Computed values

Compound & Symmetry & Case & Functional & Remark & Result & experiment \\
\hline
rock-salt aluminum antimonide & Fm-3m & - & PET-OMat-S (machine-learned potential) & - & average volume per atom 23.8 Å3/atom & AlSb (F-43m): volume = 28.86 Å³/atom (diffraction) \\
orthorhombic Cs2Sn2Cl5I & Amm2 & biaxial ε_∥ = +2%, (001) plane & M06-2X & - & calculated E_gap 4.36 eV & - \\
triclinic Ba3SrN4Cl2 & P1 & - & PET-OMAD-S (machine-learned potential) & - & average volume per atom 21.9 Å3/atom & - \\
rhombohedral Zn2Ga2O5 & R3m & - & HSE06 & - & calculated E_gap 3.00 eV & - \\
orthorhombic MgZr3N & Pmmm & -3.6% biaxial (100) strain at constant perpendicular cell length & HSE06 & - & lowest zone-center optical phonon frequency (negative if imaginary) 158.8 1/cm & - \\
tetragonal TiMoRu3Co3 & P-4m2 & - & r2SCAN & - & ΔH_f -0.03 eV atom⁻¹ & - \\
monoclinic In3GaAl2Sb6 & Cm & - & r2SCAN+SOC & doubtful: it includes the strain energy of another functional's geometry & energy relative to the composition-weighted average of Ga2AlSb3 and In2AlSb3 in their Cm forms 0.046 meV/atom & - \\
Al2Sn3SiO11 & P1 & - & rVV10 & - & average electron effective mass 0.36 mₑ & - \\
orthorhombic Be4ZrTi & Immm & biaxial ε_∥ = +0.5%, (001) plane & PET-MAD-S 1.6 (machine-learned potential) & - & average volume per atom 12.7 Å3/atom & - \\
tetragonal InAl4P3As2 & I-4m2 & - & PET-MAD-S 1.6 (machine-learned potential) & without LO-TO splitting & top zone-centre optical mode 456 1/cm & - \\
hexagonal TaNbCN & P-6m2 & - & TPSS & - & ΔH_f -0.77 eV atom⁻¹ & - \\
tetragonal SrMg2PtCd & I4mm & - & PBEsol & - & average volume per atom 23.9 Å3/atom & - \\
WCuAl & Imma & - & HSE06 & doubtful: it includes the strain energy of another functional's geometry & ΔH_f -0.06 eV atom⁻¹ & - \\
rock-salt strontium oxide & - & - & r2SCAN & without LO-TO splitting & top zone-centre optical mode 217 1/cm & highest zone-centre phonon = 224 cm⁻¹ \\
hexagonal ZrOsSi & P-62m & - & SevenNet-l3i5 (machine-learned potential) & - & Voigt–Reuss–Hill shear modulus 51.05 GPa; E_Hill 141.5 GPa; C11 281.3 GPa; C12 166.9 GPa; C13 182.2 GPa; C33 243.5 GPa & - \\
trigonal Ga2NP & P3m1 & constrained to the Ga2NAs lattice & SOGGA11 & without LO-TO splitting & top zone-centre optical mode 577 1/cm & - \\